* ScGa$_3$O$_6$ (R3): r²SCAN atomic volume 10.1 Å^3/atom
* FeSb$_2$ (Pnnm): r²SCAN atomic volume 21.1 Å^3/atom; vs experiment: volume = 20.94 Å³/atom (diffraction)
* MgAl$_2$S$_4$ (Fd$\bar{3}$m): GGA-PBEsol atomic volume 18.7 Å^3/atom; vs experiment: MgAl2S4 (Pnma): volume = 19.10 Å³/atom (diffraction)
* Ru$_5$Ir$_3$B$_4$ (P$\bar{6}$m2): r²SCAN atomic volume 11.4 Å^3/atom
* LuMg$_3$ (I$\bar{4}$3m): r²SCAN atomic volume 24.4 Å^3/atom
* HfZrBi (P4/nmm): r2SCAN+rVV10 atomic volume 24.2 Å^3/atom
* PbTa$_2$O$_6$ (C2/c): r²SCAN atomic volume 13.2 Å^3/atom
* LaGeTe (I4/mmm): r2SCAN+rVV10 atomic volume 28.4 Å^3/atom
* Ba$_3$Al$_2$Si$_2$ (Immm): GGA-PBE atomic volume 31.5 Å^3/atom; vs experiment: volume = 29.86 Å³/atom (diffraction)
* BaThSb (I4/mmm): r2SCAN+rVV10 atomic volume 36.3 Å^3/atom
* Sr$_2$ScSn$_2$ (Cmmm): GGA-PBE atomic volume 33.0 Å^3/atom
* BaBi2 (Cmcm): r2SCAN+rVV10 atomic volume 36.7 Å^3/atom